Sr2HfNbO6 (P4/mmm) (+0.75% uniaxial strain along [001]) was studied in PET-OMat-S (machine-learned potential), where its volume per atom equals 14.0 Å³/atom.
Within GGA-PBEsol, ScBi2FeO6 (R3) (-0.75% uniaxial strain along [0001]) (remark: not the ground state) is found to have a volume per atom of 12.9 Å³/atom.
CaZnSeTe (R3m) was studied in PET-MAD-S 1.6 (machine-learned potential) (remark: without LO-TO splitting), where its ω_max(Γ) equals 212 cm-1.
Within r²SCAN+rVV10, Ca2SiO4 (P63mc) (remark: doubtful: it includes the strain energy of another functional's geometry) is found to have a heat of formation of -3.16 eV atom⁻¹. In experiments on Ca2SiO4 (orthorhombic), the formation enthalpy is -2318 kJ/mol, or -3.432 eV/atom.
Within BLYP, VMoSi (P-62m) (at 3 GPa) is found to have a density of states N(E) averaged over approximately EF ± 0.2 eV of 0.503 states/eV per atom.
Within GFN1-xTB (tight binding), InGa4AlN6 (P3m1) is found to have a c44 of 36.94 GPa.
Sn4Ge3 (C2/m) (+2.4% biaxial strain in the (010) plane) was studied in r²SCAN+rVV10, where its density of states N(E) averaged over approximately EF ± 0.2 eV equals 0.479 states/eV per atom.
Sr3NdMn2O8 (Amm2) was studied in PBE+U, where its lattice parameter a equals 5.528 Å, its unit-cell parameter b equals 5.522 Å and its lattice parameter c equals 12.39 Å.
Ni2Ag3 (P-3m1) was studied in PET-OMat-S (machine-learned potential), where its c11 equals 131.0 GPa, its c12 equals 114.0 GPa, its c13 equals 54.98 GPa, its c33 equals 192.0 GPa and its c44 equals 24.93 GPa.
ScInN2 (P4/mmm) (+3% uniaxial strain along [001]) was studied in SevenNet-0 (machine-learned potential) (remark: without LO-TO splitting), where its ω_max(Γ) equals 431 cm-1.
SnSiO4 (Cmmm) was studied in GW (G₀W₀@PBE), where its calculated minimum direct band gap equals 4.192 eV.
Within r²SCAN, Ge2SSe3 (C2) (+1.6% uniaxial strain along [001]) is found to have a volume per atom of 27.5 Å³/atom.
Within PBE+D3(BJ), CaMgPCl (R3m) is found to have a calculated bandgap of 1.91 eV.
CeMo2CSi2 (P4/mmm) (+1% biaxial strain in the (110) plane) was studied in GGA-PBE, where its calculated bandgap equals 0.00 eV. In experiments on unstrained CeMo2CSi2 (P4/mmm), the band gap is 0 eV (a metal, no gap).
Within rev-vdW-DF2, Ge4S2SeTe (Pm) (-2% biaxial strain in the (001) plane) (remark: doubtful) is found to have an energy difference ΔE with respect to the unstrained lattice of 6.616 meV/atom.
ScNbO4 (I-4m2) was studied in SevenNet-l3i5 (machine-learned potential), where its minimum optical phonon frequency ω_min at the Γ point (imaginary modes negative) equals -45.62 cm-1.